Computed values

## trigonal Mo2 N6 W1 Zr3 (P3m1), pressurized to 15 GPa
GGA-PBE results
computed band gap: 0.0 eV

## ZB indium monophosphide
B3PW91 results
computed smallest direct gap: 1.426 eV
experiment: band gap 1.35 eV (sphalerite, at Γ)

## rhombohedral ZrGeO4 (zirconium orthogermanate) (R-3m)
GGA-PBEsol results
V/N: 26 A^3/atom
experiment: ZrGeO4 (I41/a): volume 10.41 Å³/atom (diffraction)

## trigonal Mg1 O2 Zn1 (P3m1)
MACE-MPA-0 (machine-learned potential) results
relative energy vs. the Cm ordering with 56% heteroatomic pairs: 1.306 meV per atom

## monoclinic Ge2 Mg1 Sb4 Sn1 (Cm)
PET-MAD-S 1.6 (machine-learned potential) results
V/N: 26 A^3/atom

## LiAuRe2O8 (I-4)
revPBE results
remark: doubtful: it includes the strain energy of another functional's geometry
formation energy: -1.2 eV/atom

## monoclinic Mg5 O6 Zn1 (C2/m), ε_[100] = -3.6%, uniaxial
GGA-PBEsol results
lattice parameter a: 12.53 angstrom
length of lattice vector b: 3.018 angstrom
lattice parameter c: 6.017 angstrom
ρ: 4.234 g/cm3
average nearest-neighbor distance: 2.034 angstrom
d_min(Zn–first shell): 2.051 angstrom

## monoclinic Al2 Ni3 Ti3 (Pm), ε_[001] = -1%, uniaxial
GGA-PBEsol results
electronic DOS in a window of about ±0.2 eV centered on the Fermi energy: 0.881 states/eV per atom
E_strained − E_unstrained: 0.909 meV per atom
applied uniaxial stress (σ > 0 for tension): -2.216 GPa